First-principles data

| Compound | Symmetry | System | Functional | Remark | Result | experiment |
|---|---|---|---|---|---|---|
| Sn2TiO4 | P42/mbc | Mg substituting for Sn, 1 in 8 | HSEsol | - | calculated widest band gap in the vicinity of the Fermi level 2.005 eV; calculated gap between the highest occupied and lowest unoccupied levels 2.005 eV | Sn2TiO4 (P42/mbc): optical gap 1.5 eV (roughly, the onset of the photovoltage, at an unstated temperature, by surface photovoltage spectroscopy, on a powder) |
| BiAuCs2 | No. 63 | - | PBEsol | - | calculated widest band gap in the vicinity of the Fermi level 0.882 eV; calculated gap between the highest occupied and lowest unoccupied levels 0.882 eV | - |
| MnCuTlSe2 | No. 119 | - | r2SCAN+rVV10 | not the ground state | calculated widest band gap in the vicinity of the Fermi level 0.575 eV; calculated gap between the highest occupied and lowest unoccupied levels 0.575 eV | - |
| In4Al2P5Sb | P1 | - | TPSSh | - | calculated widest band gap in the vicinity of the Fermi level 1.260 eV; calculated gap between the highest occupied and lowest unoccupied levels 1.260 eV | - |
| Ba2Ag2S2Se | P-1 | Te substituting for S, 1 in 10 | HSE06 | - | calculated widest band gap in the vicinity of the Fermi level 1.952 eV; calculated gap between the highest occupied and lowest unoccupied levels 1.952 eV | - |
| Al3Ga2N2P3 | No. 1 | Si dopant on an Al site (site 2 of 3), 1 in 9 | SCAN+rVV10 | - | calculated widest band gap in the vicinity of the Fermi level 0.251 eV; calculated gap between the highest occupied and lowest unoccupied levels 0.000 eV | - |
| BiSc2SbTe6 | No. 1 | Y dopant on a Sc site (site 2 of 2), 1 in 6 | r2SCAN0 | - | calculated widest band gap in the vicinity of the Fermi level 1.985 eV; calculated gap between the highest occupied and lowest unoccupied levels 1.985 eV | - |
| Al3Ga2InP6 | No. 156 | - | HSE06 | - | calculated widest band gap in the vicinity of the Fermi level 1.963 eV; calculated gap between the highest occupied and lowest unoccupied levels 1.963 eV | - |
| α-GeTe | - | Sn dopant on a Ge site, 1 in 27 | HSE12 | - | calculated widest band gap in the vicinity of the Fermi level 0.965 eV; calculated gap between the highest occupied and lowest unoccupied levels 0.965 eV | undoped GeTe (R3m): optical gap 0.8 eV (crystalline, approximate absorption edge, probably Burstein-shifted above the true gap) |
| Al4Ga2As5Sb | No. 8 | S dopant on an As site (site 2 of 5), 1 in 15 | HSE06 | - | calculated widest band gap in the vicinity of the Fermi level 1.594 eV; calculated gap between the highest occupied and lowest unoccupied levels 0.000 eV | - |
| AlZn2NO2 | No. 36 | - | LDA | - | calculated widest band gap in the vicinity of the Fermi level 1.964 eV; calculated gap between the highest occupied and lowest unoccupied levels 1.964 eV | - |
| ordered Cs0.5Rb0.5NaS | No. 99 | Li dopant on a Na site, 1 in 8 | HSE12 | - | calculated widest band gap in the vicinity of the Fermi level 3.723 eV; calculated gap between the highest occupied and lowest unoccupied levels 3.723 eV | - |
| K5AuBi2 | R-3m | Na substituting for K (next to 6 Bi and 8 K), 1 in 20 | HSE06 | - | calculated widest band gap in the vicinity of the Fermi level 0.691 eV; calculated gap between the highest occupied and lowest unoccupied levels 0.691 eV | - |
| 21R-SiC | R3m | Bi substituting for Si (site 2 of 7), 14.3% Bi | PBEsol | - | calculated widest band gap in the vicinity of the Fermi level 0.510 eV; calculated gap between the highest occupied and lowest unoccupied levels 0.000 eV | undoped SiC (21R, R3m): band gap 2.86 eV (4.2 K, indirect, exciton gap (exciton binding energy not added)) |
| Mg4AlTaO8 | F-43m | Hf substituting for Ta, 1 in 4 | PBEsol | doubtful: the moment doesn't fit the electron count, so bands are partly filled on this k-mesh | calculated widest band gap in the vicinity of the Fermi level 4.559 eV; calculated gap between the highest occupied and lowest unoccupied levels 0.000 eV | - |
| Al3N2P | No. 8 | neutral vacancy on the N sublattice (site 4 of 4), 36-atom cell | HSE06 | - | calculated widest band gap in the vicinity of the Fermi level 0.361 eV; calculated gap between the highest occupied and lowest unoccupied levels 0.305 eV; M_tot per cell 1 Bohr magnetons; maximum local spin moment 0.062 Bohr magnetons | - |